DFT results

compound & symmetry & system & experiment & functional & remark & result \\
\hline
Pt3Pd5 & Cmm2, #35 & -1% biaxial strain in the (001) plane & - & GGA-PBEsol & - & distance from palladium to the furthest atom in its first coordination sphere 2.793 angstrom; ε_⊥ (normal to the (001) plane) 1.278 % \\
CuPt7 & Fm-3m, #225 & +1% uniaxial strain along [110], other dimensions held & - & PET-OMAD-S (machine-learned potential) & - & energy difference ΔE with respect to the unstrained lattice 1.606 meV/atom; uniaxial stress (+ tensile, − compressive) 3.424 GPa \\
SnPtS2Se2 & P2/m & - & - & r2SCAN+D3(BJ)-ATM & doubtful: it relaxed to a cell whose proportions differ from the given one's by over 8% & formation energy per atom -0.53 eV per atom \\
Zr3C & P6322 & - & - & r²SCAN & doubtful: it includes the strain energy of another functional's geometry & formation energy per atom -0.48 eV per atom \\
Pb3Ge7 & Cm & - & - & rev-vdW-DF2 & - & density of states N(E) averaged over approximately E_F ± 0.2 eV 0.130 states/eV per atom \\
ordered WS1.25Se0.75 & Pm, #6 & +1% biaxial strain in the (001) plane & - & r²SCAN & - & electron effective mass m* 0.43 m0 \\
LaYGa2O6 & P4/mmm, #123 & on the lattice of LaYAl2O6 & - & SevenNet-0 (machine-learned potential) & - & single-crystal elastic constant C44 81.72 GPa \\
B2 TiRu & Pm-3m, #221 & +2.4% uniaxial strain along [110] & unstrained TiRu (Pm-3m): volume = 14.47 Å³/atom (diffraction) & PET-OMat-S (machine-learned potential) & - & atomic volume 14.8 Å³/atom \\
MoSe2 & - & sheet, -0.5% biaxial strain in its plane & - & RPBE & - & softest optical mode frequency at q = 0 (negative if unstable) 153.5 cm⁻¹ \\
InCl3 & - & sheet & - & PBE0@PBE & - & E_vac − E_VBM 9.57 eV \\
NbWSe3Te & P3m1, #156 & -1.5% biaxial strain in the (0001) plane & - & r2SCAN+rVV10 & - & density of states N(E) averaged over approximately E_F ± 0.2 eV 0.626 states/eV per atom; energy difference ΔE with respect to the unstrained lattice 6.596 meV/atom; average in-plane normal stress (+ tensile, − compressive) -3.011 GPa \\
Pd4Au3Ag2In3 & P-3m1 & at 9 GPa & - & GGA-PBEsol & - & atomic volume 15.9 Å³/atom \\
Ge3Si3N8 & P-6 & -1.5% biaxial strain in the (0001) plane & - & GGA-PBE & - & energy difference ΔE with respect to the unstrained lattice 7.684 meV/atom; average in-plane normal stress (+ tensile, − compressive) -6.979 GPa \\
ordered CeSn0.5Si0.5O4 & I-4m2, #119 & - & - & SevenNet-0 (machine-learned potential) & - & softest optical mode frequency at q = 0 (negative if unstable) 77.26 cm⁻¹ \\
bcc elemental tantalum & - & - & volume = 18.06 Å³/atom (diffraction) & revTPSS & - & atomic volume 17.7 Å³/atom \\
VNbS4 & P2/m & - & - & PET-OMat-S (machine-learned potential) & - & softest optical mode frequency at q = 0 (negative if unstable) 105.1 cm⁻¹ \\
HfNb2N3 & P-3m1, #164 & at 2.5 GPa & - & PET-OMAD-S (machine-learned potential) & - & atomic volume 10.7 Å³/atom \\
In2GaAlSe6 & R3 & - & - & PBE+D2 & doubtful & density of states N(E) averaged over approximately E_F ± 0.2 eV 0.019 states/eV per atom \\
LiBS2 (lithium metathioborate) & P3m1, #156 & -1% uniaxial strain along [0001] & - & GW (G₀W₀@PBE) & doubtful: the k-points may have missed a band edge, or a crossing of bands & calculated bandgap energy 1.95 eV \\
ZnFe2Al2O7 & C2/c, #15 & - & - & r²SCAN & - & magnetization M 0.00 μB per atom \\
AlB5N3As3 & C2, #5 & - & - & PBE+D3(BJ) & - & calculated bandgap energy 0.94 eV \\
LiCd5O3F5 & R3m & - & - & PBE+D3(BJ) & doubtful: it includes the strain energy of another functional's geometry & formation energy per atom -1.73 eV per atom \\
Rh2CdSn & Fm-3m, #225 & on the lattice of Rh2CuSn & - & WC & - & density of states N(E) averaged over approximately E_F ± 0.2 eV 0.548 states/eV per atom; average Fermi velocity 4.098 10⁵ m/s \\
InAl5As6 & Pmm2, #25 & - & - & GGA-PBEsol & - & B_0 69 GPa \\